Computed values

With MACE-MPA-0+D3(BJ) (machine-learned potential), we obtain for delafossite AgTaN2 a C44 of 34.16 GPa, a Poisson's ratio (Voigt–Reuss–Hill average) of 0.330, a longitudinal acoustic velocity (polycrystalline average) of 5.208 km/s, a shear sound speed (polycrystalline) of 2.622 km/s and a θ_D from elastic constants of 367.8 K.
Calculations on Au2In2SnSb (P-4m2) with MACE-MPA-0 (machine-learned potential) yield a C44 of 3.65 GPa.
Calculations on beta-MoSi2 with DFT (PBE) yield a C44 of 142.2 GPa, a Poisson's ratio (Voigt–Reuss–Hill average) of 0.209, a longitudinal acoustic velocity (polycrystalline average) of 8.091 km/s, a shear sound speed (polycrystalline) of 4.909 km/s and a θ_D from elastic constants of 677.8 K. In the lab, MoSi2 (I4/mmm) shows a Debye temperature of 759 K (single crystal, from elastic constants, from pulse-echo elastic constants at room temperature). In the lab, MoSi2 (tetragonal, I4/mmm) shows a Poisson's ratio of 0.165 (298 K, about 95% dense, 5.966 g/cc).
Calculations on NbVC (P3m1) with PET-OMat-S (machine-learned potential) yield a C44 of 55.69 GPa, a Poisson's ratio (Voigt–Reuss–Hill average) of 0.338, a longitudinal acoustic velocity (polycrystalline average) of 6.711 km/s, a shear sound speed (polycrystalline) of 3.322 km/s and a θ_D from elastic constants of 476.8 K.
With SCAN, we obtain for cubic ZrPtGe (#216) a C44 of 89.21 GPa.
Calculations on tetragonal Ca2As (#139) with PET-MAD-S 1.6 (machine-learned potential) yield a C44 of 31.70 GPa, a Poisson's ratio (Voigt–Reuss–Hill average) of 0.203, a longitudinal acoustic velocity (polycrystalline average) of 5.293 km/s, a shear sound speed (polycrystalline) of 3.231 km/s and a θ_D from elastic constants of 353.9 K.
Calculations on trigonal Ga3PAs2 (#156) (fixed Al3PAs2 cell) with MACE-MPA-0 (machine-learned potential) yield a C44 of 34.64 GPa, a Poisson's ratio (Voigt–Reuss–Hill average) of 0.281, a longitudinal acoustic velocity (polycrystalline average) of 5.144 km/s, a shear sound speed (polycrystalline) of 2.840 km/s and a θ_D from elastic constants of 334.1 K.
Calculations on CsCl-type CsI (#221) with DFT (PBE) yield a C44 of 4.04 GPa, a Poisson's ratio (Voigt–Reuss–Hill average) of 0.266, a longitudinal acoustic velocity (polycrystalline average) of 2.013 km/s, a shear sound speed (polycrystalline) of 1.136 km/s and a θ_D from elastic constants of 101.5 K. As measured, it has a C44 of 6.2 GPa (cesium chloride, single crystal), a Poisson's ratio of 0.27 (cubic, 293 K, polycrystalline average calculated from single-crystal elastic data), a longitudinal speed of sound of 2.212 km/s (CsCl structure, polycrystal, derived from elastic constants and density, VRH average), a transverse speed of sound of 1.276 km/s (CsCl type, 286 K, Hill average of single-crystal elastic constants, ultrasonic pulse) and a Debye temperature of 126 K (CsCl structure, 298 K, from elastic constants, from room-temperature elastic constants).
Calculations on L12 TiAl3 (Pm-3m) with DFT (r2SCAN) yield a C44 of 87.87 GPa, a Poisson's ratio (Voigt–Reuss–Hill average) of 0.223, a longitudinal acoustic velocity (polycrystalline average) of 8.012 km/s, a shear sound speed (polycrystalline) of 4.784 km/s and a θ_D from elastic constants of 632.8 K. In experiments on TiAl3 (I4/mmm), the Poisson's ratio is 0.18. In experiments on TiAl3 (I4/mmm), the Debye temperature is 681 K (single crystal, 295 K, from elastic constants, ultrasonic velocities).
With DFT (r2SCAN), we obtain for rock-salt TiN (Fm-3m) a C44 of 180.5 GPa, a Poisson's ratio (Voigt–Reuss–Hill average) of 0.222, a longitudinal acoustic velocity (polycrystalline average) of 10.23 km/s, a shear sound speed (polycrystalline) of 6.117 km/s and a θ_D from elastic constants of 952.4 K. Measurements on TiN (Fm-3m) find a C44 of 163 GPa (cubic), a Poisson's ratio of 0.25, a longitudinal speed of sound of 9.4 km/s (Brillouin scattering), a transverse speed of sound of 5.72 km/s (Brillouin scattering) and a Debye temperature of 636 K (B1, calorimetric, computed per mole of metal atoms only, low-temperature specific heat).
With PET-MAD-S 1.6 (machine-learned potential), we obtain for tetragonal V3Nb2C5 (#139) a C44 of 109.2 GPa, a Poisson's ratio (Voigt–Reuss–Hill average) of 0.251, a longitudinal acoustic velocity (polycrystalline average) of 8.268 km/s, a shear sound speed (polycrystalline) of 4.768 km/s and a θ_D from elastic constants of 730.1 K.
With DFT (PBE), we obtain for lonsdaleite Ge a C44 of 36.34 GPa.
With Stillinger-Weber (force field), we obtain for trigonal Hg3SSeTe (#156) a C44 of 16.40 GPa, a Poisson's ratio (Voigt–Reuss–Hill average) of 0.351, a longitudinal acoustic velocity (polycrystalline average) of 3.005 km/s, a shear sound speed (polycrystalline) of 1.440 km/s and a θ_D from elastic constants of 157.5 K.
Calculations on trigonal Li13Ge5 (#164) with PET-OMAD-S (machine-learned potential) yield a C44 of 20.56 GPa, a Poisson's ratio (Voigt–Reuss–Hill average) of 0.198, a longitudinal acoustic velocity (polycrystalline average) of 4.895 km/s, a shear sound speed (polycrystalline) of 3.005 km/s and a θ_D from elastic constants of 403.7 K.
With rVV10, we obtain for cubic Li2AgSn (#225) a C44 of 36.84 GPa and a Poisson's ratio (Voigt–Reuss–Hill average) of 0.316.
With PET-OMat-S (machine-learned potential), we obtain for rhombohedral Hf3VWC5 (#160) a C44 of 202.7 GPa, a Poisson's ratio (Voigt–Reuss–Hill average) of 0.223, a longitudinal acoustic velocity (polycrystalline average) of 6.439 km/s, a shear sound speed (polycrystalline) of 3.844 km/s and a θ_D from elastic constants of 564.1 K.
With SevenNet-l3i5 (machine-learned potential), we obtain for KLaRu2O6 (P4/mmm) a C44 of 51.75 GPa, a Poisson's ratio (Voigt–Reuss–Hill average) of 0.343, a longitudinal acoustic velocity (polycrystalline average) of 6.272 km/s, a shear sound speed (polycrystalline) of 3.063 km/s and a θ_D from elastic constants of 439.5 K.
With CHGNet 0.3.0 (machine-learned potential), we obtain for ZnGeN2 (P3m1) (on the lattice of ZnSiN2) a C44 of 17.68 GPa, a Poisson's ratio (Voigt–Reuss–Hill average) of 0.442, a longitudinal acoustic velocity (polycrystalline average) of 6.492 km/s, a shear sound speed (polycrystalline) of 2.101 km/s and a θ_D from elastic constants of 322.1 K.
Calculations on hexagonal Ta2Co12P7 (#174) with SevenNet-0 (machine-learned potential) yield a C44 of 57.72 GPa, a Poisson's ratio (Voigt–Reuss–Hill average) of 0.398, a longitudinal acoustic velocity (polycrystalline average) of 5.587 km/s, a shear sound speed (polycrystalline) of 2.297 km/s and a θ_D from elastic constants of 344.0 K.
With MEAM (force field), we obtain for trigonal MnCoNi (#156) a C44 of 58.84 GPa, a Poisson's ratio (Voigt–Reuss–Hill average) of 0.330, a longitudinal acoustic velocity (polycrystalline average) of 5.722 km/s, a shear sound speed (polycrystalline) of 2.881 km/s and a θ_D from elastic constants of 427.6 K.
With MACE-MPA-0 (machine-learned potential), we obtain for tetragonal NbTe4 (#124) a C44 of 23.23 GPa, a Poisson's ratio (Voigt–Reuss–Hill average) of 0.252, a longitudinal acoustic velocity (polycrystalline average) of 3.381 km/s, a shear sound speed (polycrystalline) of 1.948 km/s and a θ_D from elastic constants of 208.5 K.
Calculations on rock-salt TaC (#225) with DFT (PBE) yield a C44 of 175.8 GPa, a Poisson's ratio (Voigt–Reuss–Hill average) of 0.228, a longitudinal acoustic velocity (polycrystalline average) of 6.565 km/s, a shear sound speed (polycrystalline) of 3.898 km/s and a θ_D from elastic constants of 573.8 K. Experiment gives it a C44 of 153 GPa (B1, single crystal, ultrasonics), a Poisson's ratio of 0.24 (experiment of Brown et al. 1966) and a Debye temperature of 573 K (from elastic constants, per gram-atom basis, average or preferred value).
With MACE-MPA-0 (machine-learned potential), we obtain for RuNiCu2 (R3m) a C44 of 66.14 GPa, a Poisson's ratio (Voigt–Reuss–Hill average) of 0.319, a longitudinal acoustic velocity (polycrystalline average) of 5.328 km/s, a shear sound speed (polycrystalline) of 2.748 km/s and a θ_D from elastic constants of 396.0 K.
Calculations on trigonal Ga2AlAs3 (#156) with PET-OMAD-S+D3(BJ) (machine-learned potential) yield a C44 of 32.36 GPa.